DFT results

* LiCuZnHfS4 in P222, +2% uniaxial strain along [010]: TPSS hole mass (harmonic mean over directions) 1.406 m_e
* Hf-Co-Ag compound Hf2Co2Ag in P4/mbm: AM05 volume 15 Å³/atom
* Si6CSn4Ge in P1, P = 6 GPa: hybrid DFT (HSE06) calculated smallest direct gap 0.393 eV
* Ag-Cu-Al compound AgCu2Al3 in P-3m1: MACE-MPA-0 (machine-learned potential) energy of formation -0.1 eV/atom
* copper cadmium fluoride (CuCdF5) in C2/m: DFT (r2SCAN) net moment 0.3 μB/atom
* LiCuAlGaSe4 in Ama2: DFT (r2SCAN) (remark: doubtful: it includes the strain energy of another functional's geometry) energy of formation -0.9 eV/atom
* chromium titanium molybdenum nitride (CrTi5MoN7) in R3m: PET-OMat-S (machine-learned potential) (remark: without LO-TO splitting) top optical phonon 569 cm-1
* Pb5CdSe3Te3 in P3m1, (11-20)-plane biaxial strain: -4.5%, cell clamped out of plane: rev-vdW-DF2 calculated smallest direct gap 0.376 eV
* calcium nickel oxide (CaNiO2) in P4/mmm: DFT (r2SCAN) (remark: doubtful) net moment 0.1 μB/atom
* tantalum niobium molybdenum sulfide (TaNb2MoS8) in P-6m2: r²SCAN+D3(BJ) volume 19 Å³/atom
* wurtzstannite Cu2HgGeS4, +2.25% biaxial strain parallel to (010): MACE-MPA-0 (machine-learned potential) volume 21 Å³/atom; vs expt.: unstrained Cu2HgGeS4 (I-42m): volume = 19.84 Å³/atom (diffraction)
* Cs2CaMn2Te4 in C2/m, on the lattice of Cs2CaCd2Te4: DFT (PBEsol) largest spin moment on one atom 4.103 μB